Ti<sub>2</sub>LaS<sub>4</sub>I [P4/mmm] by GGA-PBEsol -> V/N 25.6 Å3/atom
ordered Ge<sub>0.75</sub>Si<sub>1.25</sub>C [Pm] by r²SCAN -> V/N 13.6 Å3/atom
Ti<sub>4</sub>C<sub>3</sub>N [Pm-3m], ε<sub>biax</sub> = +0.8% in the (001) plane by PET-MAD-S 1.6 (machine-learned potential) -> V/N 10.2 Å3/atom
PbSnGeSi<sub>3</sub>N<sub>8</sub> [Pm] by PET-MAD-S 1.6 (machine-learned potential) -> V/N 12.6 Å3/atom
Ga4PSb3 [Pmm2] by GGA-PBEsol -> V/N 26.3 Å3/atom
B2 AlPt by MS2 -> V/N 14.3 Å3/atom
In<sub>2</sub>EuSi<sub>2</sub> [P4mm] by GGA-PBEsol -> V/N 27.3 Å3/atom
Rh<sub>3</sub>IrMn<sub>11</sub> [Fm-3m] by GGA-PBE -> V/N 14.6 Å3/atom
Cs<sub>6</sub>OCl<sub>4</sub> [R-3c] by r²SCAN -> V/N 39.1 Å3/atom; vs expt.: volume 38.18 Å³/atom (diffraction)
AuLi<sub>2</sub>Mg<sub>3</sub> [P-3m1] by RPBE -> V/N 19.0 Å3/atom
coesite (silica), ε<sub>biax</sub> = +0.75% in the (001) plane by BKS (force field) -> V/N 11.7 Å3/atom; vs expt.: unstrained SiO2 (C2/c): volume 12.71 Å³/atom (diffraction)
ordered CdS<sub>0.5</sub>Se<sub>0.5</sub> [P3m1], 12% unlike-species pairs, P3m1 ordering by GGA-PBEsol -> V/N 26.5 Å3/atom
ordered W<sub>0.75</sub>Mo<sub>0.25</sub>O<sub>3</sub> [P4] by SevenNet-0 (machine-learned potential) -> V/N 14.4 Å3/atom
SnZrSi<sub>2</sub>O<sub>8</sub> [Pm] by r²SCAN -> V/N 10.1 Å3/atom
rhombohedral BaTiO3 [R3m] by PET-OMAD-S (machine-learned potential) -> V/N 12.8 Å3/atom; vs expt.: volume 12.84 Å³/atom (diffraction)
alpha-sodium aluminate by PET-OMat-S (machine-learned potential) -> V/N 9.8 Å3/atom